Calculated properties

HISS+SOC gives Sr2CuZn (Amm2, no. 38) (at the lattice parameters of Sr2IrZn) a mean density of states in a window of roughly ±0.2 eV centred on EF of 0.566 states/eV per atom and a ⟨vF⟩ of 4.892 10⁵ m/s.

DFT-r2SCAN gives Sc2RuZn2 (I4/mmm) (remark: doubtful) a mean density of states in a window of roughly ±0.2 eV centred on EF of 0.279 states/eV per atom.

HSEsol predicts that TaNi5 (F-43m, no. 216) (+2.4% [111] uniaxial strain, lateral dimensions fixed) has a mean density of states in a window of roughly ±0.2 eV centred on EF of 0.441 states/eV per atom, an E(ε) − E(0) of 7.135 meV/atom and a longitudinal stress in uniaxial tension (+) or compression (−) of 8.842 GPa.

r²SCAN+SOC predicts that Ti4Rh (R-3m) has a mean density of states in a window of roughly ±0.2 eV centred on EF of 0.978 states/eV per atom.

HISS predicts that NbFe4Pd (F-43m, no. 216) has a mean density of states in a window of roughly ±0.2 eV centred on EF of 0.484 states/eV per atom, a near-EF spin polarization of -23.25 % and a largest single-site spin moment (m_max) of 3.074 μ_B.

DFT-r2SCAN gives PtGaAl2 (Cmcm, no. 63) a mean density of states in a window of roughly ±0.2 eV centred on EF of 0.232 states/eV per atom.

SG4 predicts that Ba2CuNiGe6 (Amm2, no. 38) has a mean density of states in a window of roughly ±0.2 eV centred on EF of 0.326 states/eV per atom.

DFT-PBEsol gives gamma′-Ni3Al (Pm-3m) (+2% uniaxial strain along [001]) a mean density of states in a window of roughly ±0.2 eV centred on EF of 0.910 states/eV per atom, a ⟨vF⟩ of 2.360 10⁵ m/s, a near-EF spin polarization of -38.06 %, a largest single-site spin moment (m_max) of 0.252 μ_B, an E(ε) − E(0) of 2.030 meV/atom and a longitudinal stress in uniaxial tension (+) or compression (−) of 2.974 GPa. As measured, unstrained Ni3Al (cubic Cu3Au type (L1_2), Pm-3m) has an ordered moment of 0.075 μB (for Ni, magnetisation).

r²SCAN+rVV10 gives MnIr2 (Cmmm, no. 65) a mean density of states in a window of roughly ±0.2 eV centred on EF of 0.912 states/eV per atom, a near-EF spin polarization of 55.67 % and a largest single-site spin moment (m_max) of 3.411 μ_B.

DFT (LDA) gives Hf4CN3 (P-3m1, no. 164) a mean density of states in a window of roughly ±0.2 eV centred on EF of 0.242 states/eV per atom.

DFT-r2SCAN predicts that Rh2PtCu3 (Amm2, no. 38) (applied [100]–[010] shear of +6.75%) has a mean density of states in a window of roughly ±0.2 eV centred on EF of 1.065 states/eV per atom, an E(ε) − E(0) of 18.55 meV/atom and a shear stress of 6.849 GPa.

DFT-r2SCAN predicts that BaLaPt2Bi2 (P-3m1, no. 164) has a mean density of states in a window of roughly ±0.2 eV centred on EF of 0.380 states/eV per atom.

vdW-DF3-opt1 gives CaAlF6 (Fm-3m, no. 225) (+0.75% uniaxial strain parallel to [111]) a mean density of states in a window of roughly ±0.2 eV centred on EF of 1.359 states/eV per atom, an E(ε) − E(0) of 0.055 meV/atom and a longitudinal stress in uniaxial tension (+) or compression (−) of 0.138 GPa.

DFT-PBEsol gives BaPdCdGa (R3m, no. 160) (+1% uniaxial strain parallel to [0001]) a mean density of states in a window of roughly ±0.2 eV centred on EF of 0.607 states/eV per atom, a ⟨vF⟩ of 4.826 10⁵ m/s, an E(ε) − E(0) of 0.246 meV/atom and a longitudinal stress in uniaxial tension (+) or compression (−) of 0.388 GPa.

DFT-HSE06 predicts that fluorite-type PtSn2 (ε_biax = +1% in the (111) plane) has a mean density of states in a window of roughly ±0.2 eV centred on EF of 0.278 states/eV per atom, a ⟨vF⟩ of 10.46 10⁵ m/s, an E(ε) − E(0) of 2.128 meV/atom and a mean in-plane stress (negative in compression) of 1.510 GPa.

DFT-r2SCAN gives AuAl (P63/mmc, no. 194) (at the lattice parameters of AuSn) a mean density of states in a window of roughly ±0.2 eV centred on EF of 0.491 states/eV per atom, a ⟨vF⟩ of 8.979 10⁵ m/s, an isotropically averaged Drude plasma energy of 7.285 eV, a bare in-plane plasma frequency ωp,ab of 7.474 eV, a Drude plasma energy ħω_p along the c axis of 6.891 eV and a bulk resistivity × MFP, directional mean of 9.694 10⁻¹⁶ Ω m².

TM predicts that CaMg2Ga2 (I4/mmm) (remark: doubtful: the cell isn't fully relaxed) has a mean density of states in a window of roughly ±0.2 eV centred on EF of 0.475 states/eV per atom.

DFT-HSE06 predicts that Mg4NiRh (Cmmm, no. 65) (-3% biaxial strain in (010), no Poisson relaxation) has a mean density of states in a window of roughly ±0.2 eV centred on EF of 0.213 states/eV per atom, an E(ε) − E(0) of 15.42 meV/atom and a mean in-plane stress (negative in compression) of -5.334 GPa.

DFT-PBEsol gives MgScPtRh (F-43m, no. 216) (remark: doubtful) a mean density of states in a window of roughly ±0.2 eV centred on EF of 0.435 states/eV per atom.

DFT-r2SCAN predicts that RhIr2 (I4/mmm, no. 139) (at the lattice parameters of RhCu2) has a mean density of states in a window of roughly ±0.2 eV centred on EF of 0.826 states/eV per atom, a ⟨vF⟩ of 7.274 10⁵ m/s, an isotropically averaged Drude plasma energy of 10.81 eV, a bare in-plane plasma frequency ωp,ab of 11.24 eV, a Drude plasma energy ħω_p along the c axis of 9.892 eV and a bulk resistivity × MFP, directional mean of 3.704 10⁻¹⁶ Ω m².

DFT-HSE06 gives antiperovskite Gd3AlC (ε_biax = -2.4% in the (001) plane) a mean density of states in a window of roughly ±0.2 eV centred on EF of 0.291 states/eV per atom, a near-EF spin polarization of -14.95 %, a largest single-site spin moment (m_max) of 7.037 μ_B, an E(ε) − E(0) of 17.23 meV/atom and a mean in-plane stress (negative in compression) of -4.909 GPa.

DFT-PBEsol gives LaTaGe (P4/nmm, no. 129) a mean density of states in a window of roughly ±0.2 eV centred on EF of 0.693 states/eV per atom, an arithmetic mean of the Voigt and Reuss shear moduli of 25.64 GPa, an E_VRH of 69.60 GPa, a single-crystal elastic constant C11 of 123.8 GPa, a single-crystal elastic constant C12 of 105.6 GPa and a single-crystal elastic constant C13 of 44.39 GPa.

DFT-PBEsol predicts that BaYCa2Pt (P4/mmm) (remark: doubtful) has a mean density of states in a window of roughly ±0.2 eV centred on EF of 0.885 states/eV per atom.

DFT-HSE06 predicts that SnSTe (C2/m, no. 12) (ε_biax = -1.6% in the (100) plane) has a mean density of states in a window of roughly ±0.2 eV centred on EF of 0.139 states/eV per atom.